Computed values

According to r2SCAN, Pb4Se3Te in Cmmm has a formation enthalpy of -0.63 eV per atom.

According to RPA@r2SCAN, cubic NaSrP in F-43m, #216 has a formation enthalpy of -0.95 eV per atom.

According to PBEsol, tetragonal Li2AuCu3 in P4/mmm, #123 (on the lattice of Pd2AuCu3) has a calculated band-gap energy of 0.00 eV.

According to PBEsol, PdNiBi in P-62m has an isotropic shear modulus μ (Hill approximation) of 15.79 GPa, a Young's modulus (Voigt–Reuss–Hill average) of 44.83 GPa, a C11 of 121.1 GPa, a C12 of 100.7 GPa, a C13 of 65.89 GPa and a C33 of 132.3 GPa.

According to PET-OMAD-S (machine-learned potential), cubic Ni6In2N in Fm-3m, #225 has a frequency of the lowest Γ-point optical mode (negative values denote imaginary frequencies) of 89.20 cm-1.

According to r2SCAN, tetragonal Ti4CN in I-4m2, #119 has a cell volume per atom of 13.0 Å^3/atom.

According to r2SCAN, monoclinic MgZn5S2Se4 in Cm, #8 (-1.5% uniaxial strain along [001]) has an energy difference ΔE with respect to the unstrained lattice of 1.642 meV atom⁻¹ and a tension-positive uniaxial stress of -1.571 GPa.

According to r2SCAN, rhombohedral CuZr2N in R3m, #160 has a density of 6.985 g/cm^3, an average nearest-neighbour interatomic distance of 2.395 angstrom, a unit-cell parameter a of 3.252 angstrom, a cell parameter along the c axis of 20.25 angstrom and a ⟨d⟩ from the Cu site to its 12 NNs of 3.033 angstrom.

At the DD-PBE0 level, triclinic BiTaO4 (bismuth tantalate) in P-1, #2 shows a calculated band-gap energy of 4.31 eV. Experimentally, BiTaO4 (P-1) has a band gap of 2.77 eV (powder, UV-visible diffuse reflectance).

At the r2SCAN+D3(BJ)-ATM+SOC level, hexagonal Ta4GaAlC2 in P-6m2, #187 shows a DOS within ~0.2 eV of EF of 0.349 states/eV per atom.

At the r2SCAN level, L21 TaNi2Al (+1% biaxial strain in the (001) plane, other dimensions held) shows a DOS within ~0.2 eV of EF of 0.560 states/eV per atom, an average electron speed at the Fermi level of 3.811 10⁵ m/s, an energy difference ΔE with respect to the unstrained lattice of 3.519 meV atom⁻¹ and a mean in-plane stress (negative in compression) of 4.199 GPa.

At the BEEF-vdW level, beta-arsenic(III) telluride in R-3m, #166 (+1.6% biaxial strain in the (0001) plane, other dimensions held) shows a calculated direct gap Eg,dir of 0.260 eV. Experiment gives unstrained As2Te3 (monoclinic, C2/m) a band gap of 1.0 eV (0 K).